DFT results

- Hf2NbO6 (P-3m1, trigonal): MACE-MPA-0 (machine-learned potential) (remark: without LO-TO splitting) highest zone-center phonon 595 cm⁻¹
- t-tellurium, under biaxial strain of -1% in the (10-10) plane: PBE+D3(BJ) (remark: without LO-TO splitting) highest zone-center phonon 129 cm⁻¹; vs expt.: unstrained Te (crystalline tellurium, P3121): highest zone-centre phonon = 142 cm⁻¹ (Raman scattering)
- ScZnInO4 (R3m), +3% biaxial strain in the (0001) plane, other dimensions held: DFT (PBEsol) (remark: without LO-TO splitting) highest zone-center phonon 567 cm⁻¹
- hcp rhenium, +3% biaxial (11-20) strain at constant perpendicular cell length: PET-OMat-S (machine-learned potential) (remark: without LO-TO splitting) highest zone-center phonon 112 cm⁻¹
- AlMoN2 (P-3m1, trigonal), lattice fixed to that of CrMoN2: revPBE (remark: without LO-TO splitting) highest zone-center phonon 710 cm⁻¹
- Pb2YNbO6 (Fm-3m, cubic), lattice fixed to that of Ba2YNbO6: DFT (r2SCAN) (remark: without LO-TO splitting) highest zone-center phonon 808 cm⁻¹
- CdHgS2 (P3m1, trigonal): DFT (PBE) (remark: without LO-TO splitting) highest zone-center phonon 274 cm⁻¹
- Cu2AlGaO4 (P-3m1, trigonal): MACE-MPA-0 (machine-learned potential) (remark: without LO-TO splitting) highest zone-center phonon 724 cm⁻¹
- Al5P3As2 (Imm2, orthorhombic): GFN1-xTB (tight binding) (remark: without LO-TO splitting) highest zone-center phonon 417 cm⁻¹
- Mo2SSe2Te (P3m1): DFT (LDA) (remark: without LO-TO splitting) highest zone-center phonon 432 cm⁻¹
- GeSi5 (P3m1, trigonal): DFT (PBE) (remark: without LO-TO splitting) highest zone-center phonon 493 cm⁻¹
- B2NP (P3m1, trigonal): DFT (PBE) (remark: without LO-TO splitting) highest zone-center phonon 954 cm⁻¹
- K3NaS2O8 (P-3m1, trigonal), pressurized to 2.5 GPa: DFT (PBEsol) (remark: without LO-TO splitting) highest zone-center phonon 1175 cm⁻¹
- cubic scandium(III) nitride: DFT (PBE) (remark: without LO-TO splitting) highest zone-center phonon 283 cm⁻¹; vs expt.: ScN (Fm-3m): highest zone-centre phonon = 340.7 cm⁻¹ (film, spectroscopic ellipsometry)
- Lu2InGaO6 (P-6m2, hexagonal): SevenNet-0 (machine-learned potential) (remark: without LO-TO splitting) highest zone-center phonon 660 cm⁻¹
- hcp copper, under biaxial strain of +1% in the (11-20) plane: MACE-MPA-0 (machine-learned potential) (remark: without LO-TO splitting) highest zone-center phonon 226 cm⁻¹